Bi3TeSe2 (space group P-3m1)
functional: GFN1-xTB (tight binding)
bulk modulus: 56 GPa

W7Re (space group P-4m2)
functional: PET-MAD-S 1.6 (machine-learned potential)
bulk modulus: 251 GPa

tetragonal Rb2ScAgCl6 (space group P4/mmm)
functional: PET-OMat-S (machine-learned potential)
bulk modulus: 21 GPa

IrP3 (space group Im-3), on the lattice of IrAs3
functional: PET-OMat-S (machine-learned potential)
bulk modulus: 67 GPa

cubic Rb2SeBr6 (space group Fm-3m), on the lattice of K2SeBr6
functional: PET-OMAD-S (machine-learned potential)
bulk modulus: 17 GPa

TaPtSi2 (space group P4/mmm)
functional: PET-OMAD-S (machine-learned potential)
bulk modulus: 205 GPa

trigonal ZnPbSeTe (space group P3m1)
functional: MACE-MPA-0 (machine-learned potential)
remark: doubtful: the cell is unstable against strain in DFT
bulk modulus: 23 GPa

SnSi4C3Ge2 (space group P3m1)
functional: MACE-MPA-0 (machine-learned potential)
bulk modulus: 98 GPa

Mg5Zn3S7Se (space group P3m1)
functional: PET-OMat-S (machine-learned potential)
bulk modulus: 58 GPa

α-PbO2-type SnO2 (space group Pbcn)
functional: rigid-ion Morse (force field)
bulk modulus: 209 GPa
experimental value: bulk modulus = 208 GPa (powder, X-ray diffraction in a diamond anvil cell)

tetragonal CdCuO2 (space group P4/mmm)
functional: PET-OMat-S (machine-learned potential)
bulk modulus: 140 GPa

hexagonal SiGe (space group P6_3/mmc)
functional: optB88-vdW
bulk modulus: 62 GPa

trigonal SnGe4Pb (space group P3m1)
functional: DFT (PBE)
bulk modulus: 44 GPa

tetragonal IrNiAs (space group P4/nmm)
functional: PET-OMat-S (machine-learned potential)
bulk modulus: 206 GPa

rhombohedral SrMgSeTe (space group R3m)
functional: revPBE+D3(BJ)
bulk modulus: 49 GPa

HfVN2 (space group P-6m2)
functional: PET-MAD-S 1.6 (machine-learned potential)
bulk modulus: 277 GPa